Simulation summary

CaIrO6Re (space group P2_1, No. 4)
functional: r2SCAN+rVV10
heat of formation: -1.86 eV per atom

PdPtSe2 (space group Pmna, No. 53)
functional: r2SCAN+rVV10
modulus of elasticity in shear: 18 GPa
E-modulus: 51 GPa

FeCl4 (iron tetrachloride) (space group Cmmm, No. 65)
functional: r2SCAN+rVV10
magnetic moment: 0.00 Bohr magnetons per atom

H3LaMn (space group P4/mmm, No. 123)
functional: r²SCAN
magnetic moment: 0.00 Bohr magnetons per atom

Cs4VSiP4 (space group P42/m)
functional: HSE
Eg (HSE06): 0.72 eV

AuBrF (space group C2/m, No. 12)
functional: rev-vdW-DF2
average volume per atom: 22.3 Å3/atom

CoGaMn2 (space group Imm2, No. 44)
functional: r²SCAN
largest site-resolved magnetic moment: 3.53 Bohr magnetons
magnetisation μ0M: 0.00 T
unsigned degree of spin polarisation at EF: 0.0 %
energy gain of the FM state over the most stable alternative spin configuration: -98 meV per magnetic atom
experiment: CoGaMn2 (F-43m): saturation moment per atom 0.505 μB (polycrystal, SQUID magnetometry at 5 K in 5 T)

elpasolite Cs2F6InK (space group Fm-3m, No. 225)
functional: GGA-PBE
average volume per atom: 21.1 Å3/atom

F3Mn2 (space group P-3m1, No. 164)
functional: r2SCAN+U
magnetic moment: 0.00 Bohr magnetons per atom

ordered Hg0.5Cd0.5O (space group C2/m, No. 12)
functional: r²SCAN
modulus of elasticity in shear: 14 GPa
E-modulus: 40 GPa

LiO5Pb2Ta (space group P4mm, No. 99)
functional: vdW-DF-cx
ρ_calc: 8.54 g cm⁻³
energy above the convex hull of competing phases: 69 meV/atom

CeLaO6Sc2 (space group Pmc2_1, No. 26)
functional: r2SCAN+U
largest site-resolved magnetic moment: 0.93 Bohr magnetons
magnetisation μ0M: 0.00 T
energy gain of the FM state over the most stable alternative spin configuration: -1 meV per magnetic atom

delafossite LaCuO2 (space group R-3m)
functional: HSE
HSE06 bulk modulus: 107 GPa
shear modulus (HSE06): 30 GPa
HSE06 Young's modulus: 82 GPa
experiment: bulk modulus 154 GPa (delafossite, powder, 298 K, 3rd-order Birch-Murnaghan fit, high-pressure XRD)

BiCrO3 (bismuth chromite) (space group I-42d, No. 122)
functional: PBE+U
heat of formation: -1.74 eV per atom

rock-salt thallium iodide
functional: r2SCAN+rVV10
average volume per atom: 42.0 Å3/atom
experiment: TlI (Pm-3m): volume 36.99 Å³/atom (diffraction)

BBe3N3 (space group P6_3/mmc, No. 194)
functional: HSE
theoretical minimum direct band gap: 5.10 eV

BaBe2N2 (space group I4/mcm)
functional: PBEsol, harmonic
PBEsol frequency of the lowest zone-center optical mode (imaginary given as negative): 85 cm⁻¹
ω_max(Γ) (PBEsol, no NAC): 1007 cm⁻¹
lowest cell-doubling zone-boundary phonon frequency from PBEsol (imaginary frequencies given as negative): 75 cm⁻¹
most negative imaginary-mode wavenumber calculated with the PBEsol functional (0 if none): 0 cm⁻¹
upper edge of the PBEsol phonon spectrum: 1045 cm⁻¹
mean vibrational frequency calculated with the PBEsol functional: 477 cm⁻¹

MgAlVO4 (space group P41)
functional: r2SCAN+U
ρ_calc: 3.91 g cm⁻³
energy above the convex hull of competing phases: 9 meV/atom

CsSnBr3 (cesium tin bromide) (space group Im-3, No. 204)
functional: HSE
theoretical minimum direct band gap: 0.92 eV

BEu2IN2 (space group R-3m, No. 166)
functional: HSE
Eg (HSE06): 1.78 eV

BiSrTe (space group Pmn2_1, No. 31)
functional: r²SCAN
heat of formation: -1.30 eV per atom

Cd3Mg2Pb4 (space group Cmme, No. 67)
functional: r²SCAN
magnetic moment: 0.00 Bohr magnetons per atom

Br4CaNa2 (space group Cmmm, No. 65)
functional: GGA-PBE
ρ_calc: 3.01 g cm⁻³
energy above the convex hull of competing phases: -3 meV/atom
cohesive energy per atom: 3.16 eV per atom

La2Zr2O7 (space group Fd-3m)
functional: r²SCAN
ρ_calc: 6.01 g cm⁻³
energy above the convex hull of competing phases: -57 meV/atom
cohesive energy per atom: 7.36 eV per atom
experiment: density 5940 kg/m³

Ir2NiSi (space group Pnma, No. 62)
functional: r²SCAN
ρ_calc: 15.06 g cm⁻³
cohesive energy per atom: 6.30 eV per atom
density of states at the Fermi level: 0.274 per eV per atom

F6HgZr (space group I4_1/amd, No. 141)
functional: r²SCAN
heat of formation: -3.08 eV per atom

SrCd2Ge2 (space group I4/mmm)
functional: GGA-PBE
magnetic moment: 0.00 Bohr magnetons per atom

GdN4TiV (space group Amm2, No. 38)
functional: r²SCAN
largest site-resolved magnetic moment: 6.86 Bohr magnetons
magnetisation μ0M: 1.08 T
unsigned degree of spin polarisation at EF: 32 %
energy gain of the FM state over the most stable alternative spin configuration: 1 meV per magnetic atom

Cs2I6LiSc (space group P-3m1, No. 164)
functional: r2SCAN+rVV10
magnetic moment: 0.00 Bohr magnetons per atom

BCsNa2P2 (space group I4/mmm, No. 139), gap: HSE06, wavelength: 589, thickness: 500
functional: r2SCAN with independent particles and HSE06's gap, at long wavelengths
n(0) (IPA): 2.21
IPA birefringence Δn(0) in the static limit: 0.650

SrBr2·2H2O (space group C2/m, No. 12)
functional: HSE
theoretical minimum direct band gap: 5.75 eV

chalcopyrite BeCN2
functional: AFQMC on cohesion (with the RPA's size correction)
AFQMC cohesive energy: 5.68 eV per atom
ratio of the correlation contribution to the total cohesive energy: 38 %